{"formula": "Fe4Ni", "sg": "R-3m", "case": "at 6 GPa", "xc": "DFT (PBE)", "lattice constant a [Å]": 2.454, "lattice constant c [Å]": 30.43, "density [g/cm³]": 8.854, "mean distance to the nearest neighbour [Å]": 2.429, "shortest distance from Ni to its first shell of neighbours [Å]": 2.454, "longest distance from Ni to its first shell of neighbours [Å]": 2.493}
{"formula": "yttrium indium gallium oxide YIn2GaO6", "sg": "R3", "xc": "DFT (PBE)", "elastic constant C33 [GPa]": 195.7, "elastic constant C44 [GPa]": 54.94}
{"formula": "SrPbSnTiO6", "sg": "I-4", "case": "(100) in-plane biaxial strain of +0.75%", "xc": "DFT-LDA", "hole mass (harmonic mean over directions) [m_e]": 1.206, "energy relative to the unstrained cell [meV/atom]": 1.283, "mean in-plane stress, positive in tension [GPa]": 2.425}
{"formula": "In-Ag-Cu compound In2AgCu", "sg": "P-6m2", "xc": "r2SCAN meta-GGA", "volume [Å³/atom]": 19}
{"formula": "antimony", "sg": "Fm-3m", "xc": "PBE+D3(BJ)", "density of states within about 0.2 eV of the Fermi level [states/eV per atom]": 0.686, "mean Fermi velocity [10⁵ m/s]": 14.12}
{"formula": "GaB2N2Sb", "sg": "P3m1", "xc": "PET-OMAD-S (machine-learned potential)", "lowest optical phonon at the zone centre (negative if imaginary) [cm⁻¹]": 68.89}
{"formula": "platinum nickel germanide PtNiGe2", "sg": "P21/c", "xc": "r2SCAN meta-GGA", "density of states within about 0.4 eV of the Fermi level [states/eV per atom]": 0.282}
{"formula": "Si2CGe", "sg": "Pmn21", "case": "(001) in-plane biaxial strain of +1.5%", "xc": "DFT (PBEsol)", "volume [Å³/atom]": 15}
{"formula": "VWC2", "sg": "Pmm2", "xc": "DFT (PBEsol)", "density of states within about 0.2 eV of the Fermi level [states/eV per atom]": 0.734, "mean Fermi velocity [10⁵ m/s]": 3.036, "shear modulus (Hill average) [GPa]": 203.8, "Young's modulus (Hill average) [GPa]": 510.9, "Poisson's ratio (Hill average)": 0.254, "longitudinal speed of sound in a polycrystal [km/s]": 7.468}
{"formula": "MoWN2", "sg": "P-6m2", "case": "P-6m2 order with 8% unlike pairs", "xc": "DFT (PBEsol)", "theoretical band gap [eV]": 0.0}
{"formula": "ordered GaSe0.5S0.5", "case": "atomically thin sheet, biaxial in-plane strain ε = +3%", "xc": "PBE+SOC", "theoretical band gap [eV]": 1.4}
{"formula": "H2MnO2", "case": "atomically thin sheet, biaxial in-plane strain ε = +2%", "xc": "PW91", "electron affinity [eV]": 1.3}
{"formula": "orthorhombic barium metaplumbate", "case": "+0.5% strain applied along the [100] axis", "xc": "DFT (PBEsol)", "remark": "without LO-TO splitting", "highest zone-center phonon [cm-1]": 590}
{"formula": "osmium germanide OsGe", "sg": "P213", "case": "keeping the OsSi lattice", "xc": "PW91", "theoretical band gap [eV]": 0.4}
{"formula": "LaScSi2O7", "sg": "C2", "xc": "DFT (PBE)", "volume [Å³/atom]": 13}
{"formula": "molybdenum phosphide", "sg": "I41md", "xc": "PET-MAD-S 1.6 (machine-learned potential)", "bulk modulus [GPa]": 193, "expt.": "MoP (WC-type hexagonal, P-6m2): bulk modulus 213 GPa (powder, 300 K, high-pressure synchrotron XRD)"}